First-principles data

* monoclinic HfNb₃Si₄ (Pm): PET-MAD-S 1.6 (machine-learned potential) polycrystalline shear modulus in the Voigt-Reuss-Hill approximation 109.2 GPa, Young's modulus (Voigt–Reuss–Hill average) 272.8 GPa
* TiAu2 (I4/mmm), +0.8% biaxial strain in the (001) plane: MACE-MPA-0 (machine-learned potential) mean atomic volume 17.4 Å^3/atom; vs expt.: unstrained TiAu2 (I4/mmm): volume = 16.74 Å³/atom (diffraction)
* monoclinic HfZrNb₂O₈ (P2/m): BLYP (remark: doubtful: it includes the strain energy of another functional's geometry) formation energy per atom -3.00 eV atom⁻¹
* monoclinic zirconia: PBEsol ΔE vs. fluorite phase -47.02 meV atom⁻¹
* CdZnW2O8 (P2), -0.8% biaxial strain in the (100) plane: PBEsol (remark: doubtful) hole effective mass (harmonic mean over directions) 1.053 m_e
* trigonal W₃MoS₂Se₆ (P3m1): GFN1-xTB (tight binding) calculated smallest direct gap 1.456 eV
* orthorhombic Hf₂ZrNbO₈ (C222): AM05 (remark: doubtful: it includes the strain energy of another functional's geometry) formation energy per atom -3.13 eV atom⁻¹
* trigonal PbCdS₂ (P3m1): PBEsol mean atomic volume 29.1 Å^3/atom
* orthorhombic ZrSi₂O₆ (C222), +1% uniaxial strain along [100]: rigid-ion Morse (force field) mean atomic volume 17.8 Å^3/atom
* monoclinic Cu₂MnTlF₇ (C2/c): PBE+U mean atomic volume 14.8 Å^3/atom
* marcasite-type RuAs2 (Pnnm): PBE calculated bandgap 0.45 eV; vs expt.: optical gap = 0.8 eV (300 K, direct, approximate)
* orthorhombic MgZn₃S₄ (Pmm2), +2% biaxial strain in the (001) plane: SevenNet-0 (machine-learned potential) mean atomic volume 21.3 Å^3/atom
* monoclinic silica (Cc), at 2 GPa: Tersoff (force field) mean atomic volume 15.2 Å^3/atom; vs expt.: SiO2 (Cc) at ambient pressure: volume = 14.65 Å³/atom (diffraction)
* PtPd2IrSi4 (Pm): LAK DOS near E_F (about ±0.2 eV) 0.206 states/eV per atom
* trigonal MoRe (P3m1), at 8 GPa: PBE mean atomic volume 15.1 Å^3/atom
* 6H-silicon carbide, started as P63mc: PBE mean atomic volume 10.5 Å^3/atom; vs expt.: volume = 10.36 Å³/atom (6-layer polytype, diffraction)
* β-tin nitride: PBEsol compression modulus 115 GPa; vs expt.: Sn3N4 (γ, spinel, Fd-3m): bulk modulus = 149 GPa (equation of state)
* Rb2PtC2 (P-3m1), on the lattice of K2PtC2: PBE average nearest-neighbor distance 2.126 Å, mean bond length between the Rb site and its 3 nearest neighbours 3.054 Å
* PdNi3 (Pmmm): EAM (force field) mean atomic volume 12.0 Å^3/atom
* orthorhombic Fe₃Pt₂Ni₇ (Pmmm): PBEsol net magnetization 1.22 μB/atom
* Zn2Ta2O7 (C2/m): PW91 calculated smallest direct gap 3.528 eV
* monoclinic Hg₄S₃Te (Cm), at 4 GPa: PBEsol calculated bandgap 0.00 eV
* Cs3BrI2 (C2/m): PBEsol conduction-band effective mass 0.28 m_e
* tetragonal C₅HfN₈ (I-4): PBE hole effective mass (harmonic mean over directions) 2.985 m_e